Calculated properties

- A-La₂O₃: revPBE ΔEf -3.2 eV/atom; vs measured: formation enthalpy -1792 kJ/mol (powder, 298.15 K, assessed combustion and solution calorimetry)
- Rb2AgVS4 (Fddd): PBEsol ΔEf -1.0 eV/atom
- Ba₄Ag₃Ge₂₀ (Pm3̄n): vdW-DF-cx ΔEf -0.3 eV/atom
- spherocobaltite (CoCO₃): PBE ΔEf -1.1 eV/atom; vs measured: formation enthalpy -713 kJ/mol (298 K)
- YVO4 (I41/amd): PBEsol ΔEf -3.1 eV/atom
- Cs₂AgVS₄ (Fddd): BLYP ΔEf -1.1 eV/atom
- CsYZnSe₃ (Cmcm): revPBE+D3 ΔEf -1.4 eV/atom
- nine-layer rhombohedral BaRuO₃: RPBE ΔEf -1.6 eV/atom
- PdGa (P213): PBE ΔEf -0.6 eV/atom; vs measured: formation enthalpy -143.2 kJ/mol, or -0.7421 eV/atom (powder, direct synthesis calorimetry)
- Fe₂MnSi (Fm3̄m): r2SCAN0 ΔEf 0.0 eV/atom
- YbTe (Fm3̄m): r2SCAN+rVV10, corrected for spin-orbit coupling ΔEf -1.8 eV/atom
- CdSiP₂ chalcopyrite: BEEF-vdW ΔEf -0.2 eV/atom; vs measured: formation enthalpy -108.8 kJ/mol
- skutterudite RhSb₃: r2SCANh ΔEf -0.5 eV/atom; vs measured: formation enthalpy -0.3503 eV/atom (powder, high-temperature direct synthesis calorimetry)
- Co2FeGa (Fm-3m): MS2 ΔEf -0.3 eV/atom; vs measured: formation enthalpy -103 kJ/mol (give or take 0.027, at 298 K, by direct synthesis calorimetry)
- scheelite-type KIO₄: r2SCAN+rVV10, corrected for spin-orbit coupling ΔEf -0.8 eV/atom; vs measured: formation enthalpy -467.23 kJ/mol (298 K)
- LiInS2 (Pna21): r²SCAN ΔEf -1.1 eV/atom
- half-Heusler HfCoSb: r2SCAN+rVV10 ΔEf -0.7 eV/atom
- AlOCl (Pmmn): rVV10 ΔEf -2.5 eV/atom; vs measured: formation enthalpy -794.8 kJ/mol (powder, 298 K, solution calorimetry)
- AlB2-type TaB2 (P6/mmm): PBEsol ΔEf -0.7 eV/atom; vs measured: formation enthalpy -209.2 kJ/mol (hexagonal, 298 K)
- Cu₃Mg(OH)₆Cl₂ (P3̄m1): PBE0 ΔEf -1.2 eV/atom
- BaCoF₄ (Cmc2₁): PBE+D3 ΔEf -2.8 eV/atom
- B33 ZrNi (Cmcm): HSEsol ΔEf -0.5 eV/atom; vs measured: formation enthalpy -101 kJ/mol (give or take 0.016, by direct synthesis calorimetry)
- Sb2O5 (C2/c): PBE ΔEf -1.2 eV/atom; vs measured: formation enthalpy -971.9 kJ/mol (298 K)
- AuCu3-type LuPd₃: B3LYP ΔEf -1.1 eV/atom
- Ta₃N₅ (Cmcm): revPBE+D3 ΔEf -1.0 eV/atom; vs measured: formation enthalpy -849.8 kJ/mol (powder, high-temperature oxide melt drop solution calorimetry)
- Heusler Ni2MnSn (Fm-3m): r²SCAN ΔEf -0.2 eV/atom; vs measured: formation enthalpy -119 kJ/mol (give or take 0.03, by high-temperature direct reaction calorimetry)
- Zn₂SiO₄ (R3̄): HSEsol ΔEf -2.2 eV/atom; vs measured: formation enthalpy -1643 kJ/mol, or -2.433 eV/atom (298 K, Kubaschewski's thermochemical tables)
- herzenbergite (SnS): MACE-MPA-0 (a learned potential that was trained on PBE), at its own relaxed structure and not DFT's ΔEf -0.5 eV/atom; vs measured: formation enthalpy -105 kJ/mol
- hexagonal Mn₃Ge: PBEsol ΔEf -0.1 eV/atom
- LuNi (Pnma): PBE+D3 ΔEf -0.5 eV/atom; vs measured: formation enthalpy -94.59 kJ/mol (powder, high-temperature direct synthesis calorimetry)
- SbSBr (Pnma): r2SCANh ΔEf -0.5 eV/atom
- Sr3Ga3TaSi2O14 (P321): PBEsol ΔEf -2.7 eV/atom